Computed values

GAM predicts that tetragonal MgPbP$_{2}$ (I-42d, No. 122) (on the lattice of MgGeP2) has a calculated direct gap E$_{g}$,dir of 1.440 eV.

GLLB-SC gives trigonal ordered Sc$_{0.5}$Al$_{0.5}$N (P3m1, No. 156) (at 10 GPa) a calculated direct gap E$_{g}$,dir of 3.683 eV.

DFT (LDA) gives tetragonal ordered Mg$_{0.2}$Zn$_{0.8}$Te (I-4m2, No. 119) a calculated direct gap E$_{g}$,dir of 1.396 eV.

hybrid DFT (HSE06) gives AgGa2AsTe2 (I-4m2) a calculated direct gap E$_{g}$,dir of 0.720 eV.

BLYP predicts that low-pressure magnesium boronitride has a calculated direct gap E$_{g}$,dir of 1.542 eV.

vdW-DF-cx gives monoclinic SrCaTi$_{2}$SnO$_{8}$ (Cm, No. 8) a calculated direct gap E$_{g}$,dir of 3.147 eV.

HISS predicts that tetragonal In$_{2}$AlNP$_{2}$ (I-4m2, No. 119) (on the lattice of In2AlNAs2) has a calculated direct gap E$_{g}$,dir of 1.029 eV.

GW (G0W0@r2SCAN) gives Ga2NP (P-4m2) a calculated direct gap E$_{g}$,dir of 1.678 eV.

RS-DDH gives monoclinic Ba$_{2}$CaZnC$_{4}$O$_{12}$ (Pm, No. 6) a calculated direct gap E$_{g}$,dir of 7.546 eV.

hybrid DFT (HSE06) gives tetragonal BeZnSe$_{2}$ (P-4m2, No. 115) (+2% uniaxial strain along [001]) a calculated direct gap E$_{g}$,dir of 3.433 eV.

hybrid DFT (HSE06) gives tetragonal Ga$_{2}$AlN$_{3}$ (I-4m2, No. 119) (at 2.5 GPa) a calculated direct gap E$_{g}$,dir of 3.854 eV. Experiment gives Ga2AlN3 (alloy, P63mc) a band gap of 4.09 eV (film, photoluminescence peak).

LMBJ predicts that orthorhombic indium monochloride (Cmcm, No. 63) has a calculated direct gap E$_{g}$,dir of 1.709 eV.

DFT (LDA) gives Ga2Al3P4As (Imm2) (+2.4% biaxial strain in the (010) plane, other dimensions held) a calculated direct gap E$_{g}$,dir of 1.348 eV.

hybrid DFT (HSE06) gives tetragonal BNbO$_{4}$ (I-4, No. 82) (on the lattice of BVO4) a calculated direct gap E$_{g}$,dir of 6.180 eV.

hybrid DFT (HSE06) gives orthorhombic ordered Ga$_{1.5}$Al$_{1.5}$P$_{2}$Bi (Pmm2, No. 25) (on the lattice of Ga3Al3P4Sb2) a calculated direct gap E$_{g}$,dir of 0.878 eV.

DD-r2SCANH predicts that monoclinic KMgBO$_{3}$ (C2/c, No. 15) has a calculated direct gap E$_{g}$,dir of 8.482 eV.

DD-RSH-CAM+SOC predicts that zircon-type lutetium(III) phosphate (I4$_{1}$/amd, No. 141) has a calculated direct gap E$_{g}$,dir of 10.21 eV. Experimentally, it has a band gap of 8.3 eV.

r2SCAN+D4 predicts that trigonal Cd$_{5}$ZnSe$_{3}$Te$_{3}$ (P3m1, No. 156) has a calculated direct gap E$_{g}$,dir of 0.738 eV.

hybrid DFT (HSE06) predicts that tetragonal Zn$_{2}$OS (I-42d, No. 122) (-3.6% biaxial strain in the (100) plane) has a calculated direct gap E$_{g}$,dir of 2.578 eV.

DFT (PBEsol) predicts that orthorhombic GeGa$_{2}$O$_{4}$ (Ama2, No. 40) has a calculated direct gap E$_{g}$,dir of 3.364 eV.

hybrid DFT (HSE06) gives monoclinic ordered MgS$_{0.6}$Se$_{0.4}$ (Cm, No. 8) (-1.2% biaxial strain in the (001) plane) a calculated direct gap E$_{g}$,dir of 3.884 eV.

DFT (PBEsol) gives orthorhombic ordered In$_{0.4}$Ga$_{0.6}$P$_{0.4}$As$_{0.6}$ (Imm2, No. 44) (-1% biaxial strain in the (001) plane) a calculated direct gap E$_{g}$,dir of 0.300 eV.

MN12-SX gives orthorhombic ordered CdSe$_{0.5}$Te$_{0.5}$ (Pmn2$_{1}$, No. 31) a calculated direct gap E$_{g}$,dir of 1.208 eV.

PBE0 gives hexagonal BeZn$_{2}$SeTe$_{2}$ (P6$_{3}$mc, No. 186) a calculated direct gap E$_{g}$,dir of 2.451 eV.